Calculated properties

- KAs4O6Cl [P6/mmm]: HSE calculated minimum direct band gap 4.772 eV
- AlAgS2 [R3m]: HSE calculated minimum direct band gap 2.800 eV; vs measured: AlAgS2 (chalcopyrite, I-42d): band gap 3.13 eV
- SnHf2S2Se4 [P3m1]: HSE06+D3(BJ) calculated minimum direct band gap 1.987 eV
- PdPbBr6 [R-3m]: DD-r2SCANH calculated minimum direct band gap 1.149 eV
- SiGe7 [P-4m2], at 4 gigapascals: r²SCAN calculated minimum direct band gap 0.749 eV
- AlGa2N3 [I-4m2]: GW (G0W0 from r2SCAN) calculated minimum direct band gap 4.044 eV; vs measured: AlGa2N3 (alloy, P63mc): band gap 4.09 eV (film, photoluminescence peak)
- AcCsSeTe [R3m], -2.4% strain applied along the [0001] axis: GGA-PBEsol calculated minimum direct band gap 2.153 eV
- AlCuS2 [P6_3/mmc], +2.4% strain along [11-20], no Poisson relaxation: HSE calculated minimum direct band gap 2.744 eV; vs measured: unstrained AlCuS2 (I-42d): band gap 3.49 eV (300 K, optical)
- SrAg2PbCl6 [R-3], at 1.5 GPa: evGW0@r2SCAN calculated minimum direct band gap 5.585 eV
- LiMgTeI [P3m1]: HSE calculated minimum direct band gap 3.554 eV
- HfMgSiO5 [Cc], keeping the MgTiSiO5 lattice: optB88-vdW calculated minimum direct band gap 4.721 eV
- scheelite-type BaWO4 [I41/a]: optB88-vdW calculated minimum direct band gap 4.769 eV
- ReZnO3 [R-3]: evGW@r2SCAN calculated minimum direct band gap 1.438 eV
- GaAl7N8 [Cmmm], -1% biaxial strain in the (001) plane: r²SCAN calculated minimum direct band gap 4.644 eV
- Cs2SbOF5 [I4mm], keeping the Cs2BiOF5 lattice: GGA-PBEsol calculated minimum direct band gap 3.212 eV
- Au2Rb6IBr3 [C2], keeping the Cs6Au2IBr3 lattice: r2SCAN+D4 calculated minimum direct band gap 3.585 eV
- SiGe [P-4m2], +2% uniaxial strain along [100]: r²SCAN calculated minimum direct band gap 0.533 eV
- Ca2SeTe [R-3m]: HSE calculated minimum direct band gap 3.315 eV
- RbNaZn2Sb2 [P-3m1]: evGW0@PBEsol calculated minimum direct band gap 1.207 eV
- CsClF6 [R-3]: HSE calculated minimum direct band gap 4.586 eV
- CClN [Pmmn], at 6 gigapascals: SCAN calculated minimum direct band gap 5.949 eV
- HfSrF6 [Fm-3m], keeping the CaHfF6 lattice: LDA calculated minimum direct band gap 7.318 eV
- Pb3SnF4Br4 [Cm], -1.6% strain applied along the [010] axis: HSE calculated minimum direct band gap 3.330 eV
- AgCa2LiF6 [R3]: PBEsol0+SOC calculated minimum direct band gap 5.837 eV
- Al4InP2As3 [R3m]: HSE calculated minimum direct band gap 1.972 eV
- WMo3O12 [Cm], -1.2% (001) biaxial strain: HSE calculated minimum direct band gap 2.101 eV
- SrSnF6 [P312]: r2SCANh calculated minimum direct band gap 7.710 eV
- Zn3CaMgO5 [Imm2]: HSE calculated minimum direct band gap 3.136 eV, mh* (harmonic average over directions) 2.147 m_0
- Al3GaBP5 [R3m], +1% (0001) biaxial strain: HSE calculated minimum direct band gap 1.611 eV
- Al2InScN4 [P2/m], +1% (001) biaxial strain: MS2 calculated minimum direct band gap 2.257 eV
- Y2Hf2O7 [C2/m]: HSE calculated minimum direct band gap 6.150 eV
- RbCsTeF6 [P3], -0.5% (0001) biaxial strain: GGA-PBEsol calculated minimum direct band gap 4.507 eV